{"compound": "monoclinic Ca4In3Ge4", "space_group": "C2/m", "method": "DFT-r2SCAN", "V/N [Å^3/atom]": 24.4}
{"compound": "MgBe2P2", "space_group": "P-3m1", "method": "DFT-r2SCAN", "V/N [Å^3/atom]": 14.3}
{"compound": "monoclinic ordered Sn0.5Si0.5O2", "space_group": "P2/c", "method": "DFT-r2SCAN", "V/N [Å^3/atom]": 9.6}
{"compound": "tetragonal NbRh2B2", "space_group": "P4/mbm", "method": "DFT-r2SCAN", "V/N [Å^3/atom]": 11.5}
{"compound": "hexagonal Er3CuSiS7", "space_group": "P6_3", "method": "DFT-r2SCAN", "V/N [Å^3/atom]": 19.6}
{"compound": "ZrH3", "space_group": "P63/mmc", "method": "DFT-r2SCAN", "V/N [Å^3/atom]": 7.6}
{"compound": "orthorhombic Ca3Zn", "space_group": "Cmcm", "method": "DFT-r2SCAN", "V/N [Å^3/atom]": 34.4}
{"compound": "trigonal K2Ca(CO3)2", "space_group": "P-3m1", "method": "DFT-r2SCAN", "V/N [Å^3/atom]": 14.8, "lab value": "K2Ca(CO3)2 (R-3m): volume = 13.80 Å³/atom (diffraction)"}
{"compound": "CsRuCuAs2", "space_group": "I-4m2", "method": "DFT-r2SCAN", "V/N [Å^3/atom]": 24.1}
{"compound": "Zn2PI", "space_group": "I-42d", "method": "DFT-r2SCAN", "V/N [Å^3/atom]": 25.7}
{"compound": "monoclinic Ca3In2N4", "space_group": "C2/m", "method": "DFT-r2SCAN", "V/N [Å^3/atom]": 15.4}
{"compound": "NaSi2N3", "space_group": "Imm2", "method": "DFT-HSE06", "V/N [Å^3/atom]": 10.6, "lab value": "NaSi2N3 (Cmc21): volume = 10.59 Å³/atom (293 K, diffraction)"}
{"compound": "Pa3Ru6Ga5", "space_group": "Immm", "method": "DFT-r2SCAN", "V/N [Å^3/atom]": 17.2}
{"compound": "orthorhombic FeSiSe", "space_group": "Pmn2_1", "method": "DFT-r2SCAN", "V/N [Å^3/atom]": 14.6}
{"compound": "NiBi6Br", "space_group": "Cm", "method": "r²SCAN+rVV10", "V/N [Å^3/atom]": 31.5}
{"compound": "trigonal KLi5Se3", "space_group": "P3m1", "method": "r²SCAN+rVV10", "V/N [Å^3/atom]": 19.0}
{"compound": "zinc silicate-I", "method": "DFT-r2SCAN", "V/N [Å^3/atom]": 12.4, "lab value": "volume = 12.42 Å³/atom (diffraction)"}
{"compound": "YbNiC2", "space_group": "Amm2", "method": "DFT-r2SCAN", "V/N [Å^3/atom]": 11.9}
{"compound": "orthorhombic PdAs2H", "space_group": "Pmna", "method": "DFT-r2SCAN", "V/N [Å^3/atom]": 15.1}
{"compound": "trigonal Ba2Pt", "space_group": "P-3m1", "method": "DFT-PBEsol", "V/N [Å^3/atom]": 42.8}
{"compound": "fergusonite cerium niobate", "method": "DFT-r2SCAN", "V/N [Å^3/atom]": 13.6, "lab value": "volume = 13.54 Å³/atom (100 K, diffraction)"}
{"compound": "trigonal SbAsTe3", "space_group": "P-3m1", "method": "rev-vdW-DF2", "V/N [Å^3/atom]": 30.9}
{"compound": "tetragonal SrMg2As2", "space_group": "I4/mmm", "method": "DFT-PBEsol", "V/N [Å^3/atom]": 23.8}
{"compound": "monoclinic ordered K1.5Na1.5Sb", "space_group": "P2_1/m", "method": "r²SCAN+rVV10", "V/N [Å^3/atom]": 34.9}